GGA-PBEsol gives monoclinic Sn2CdPbSe4 in P2 a density of 7.003 g/cm³, a mean distance to the nearest neighbour of 2.879 Å, a lattice constant a of 7.212 Å, a lattice constant b of 8.411 Å, a lattice constant c of 7.214 Å and a β of the conventional cell of 108.9 °. HSE predicts that Sr2Al3GaSe8 in Pm has a density of 4.168 g/cm³, a mean distance to the nearest neighbour of 2.517 Å, a lattice constant a of 6.239 Å, a lattice constant b of 11.08 Å, a lattice constant c of 6.338 Å and a β of the conventional cell of 119.4 °. HSE predicts that orthorhombic SnSiO4 in Pmma has a density of 2.659 g/cm³ and a mean distance to the nearest neighbour of 1.701 Å. HSE gives paraelectric NbLiO3 a density of 4.669 g/cm³, a mean distance to the nearest neighbour of 1.968 Å, a lattice constant a of 5.167 Å, a lattice constant c of 13.64 Å and a mean distance from the Nb site to its 6 nearest neighbours of 1.975 Å. Experimentally, it has a = 5.138, c = 13.499 Å (diffraction). Experimentally, NbLiO3 (trigonal 3m, R3c) has a density of 4.64 g/cm³ (single crystal). GGA-PBEsol gives cubic RhFe4Cr in F-43m ((001)-plane biaxial strain: +2.25%) (remark: doubtful) a density of 8.859 g/cm³, a mean distance to the nearest neighbour of 2.428 Å, a shortest distance from Cr to its first shell of neighbours of 2.670 Å, a longest distance from Cr to its first shell of neighbours of 2.846 Å and a strain normal to the (001) plane of -1.641 %. GGA-PBEsol gives hexagonal Fe3Mn in P-6m2 a density of 9.318 g/cm³, a mean distance to the nearest neighbour of 2.384 Å, a lattice constant a of 2.436 Å, a lattice constant c of 7.715 Å and a shortest distance from Fe to another atom of 2.381 Å. r²SCAN gives trigonal Sn6Cu3Pd2Co in P3m1 a density of 8.658 g/cm³, a mean distance to the nearest neighbour of 2.624 Å, a lattice constant a of 4.059 Å, a lattice constant c of 15.79 Å and a mean distance from the Pd site to its 8 nearest neighbours of 2.722 Å. GGA-PBEsol gives A15 Nb a density of 8.632 g/cm³, a mean distance to the nearest neighbour of 2.692 Å, a lattice constant a of 5.229 Å and a mean distance from the Nb site to its first shell of neighbours of 3.013 Å. In the lab, Nb (phase not stated) shows a density of 8600 kg/m³ (100 K). HSE gives monoclinic SnSr2S3 in C2/m a density of 4.031 g/cm³, a mean distance to the nearest neighbour of 2.977 Å, a lattice constant a of 7.327 Å, a lattice constant b of 12.69 Å, a lattice constant c of 7.332 Å and a β of the conventional cell of 109.4 °. GGA-PBEsol predicts that CuAg2VS3Se in Cm has a density of 4.483 g/cm³, a mean distance to the nearest neighbour of 2.305 Å, a lattice constant a of 8.182 Å, a lattice constant b of 8.375 Å, a lattice constant c of 5.466 Å and a β of the conventional cell of 91.98 °. GGA-PBEsol gives tetragonal Cu5FeV2 in P-4m2 a density of 8.447 g/cm³, a mean distance to the nearest neighbour of 2.452 Å, a lattice constant a of 3.994 Å, a lattice constant c of 5.860 Å and a mean distance from the Fe site to its 8 nearest neighbours of 2.460 Å. HSE06+D3 gives C6H17SbN2O5 in P-1 a density of 1.981 g/cm³, a mean distance to the nearest neighbour of 1.133 Å, a lattice constant a of 6.993 Å, a lattice constant b of 9.222 Å, a lattice constant c of 9.077 Å and a mean distance from the Sb site to its 4 nearest neighbours of 1.880 Å.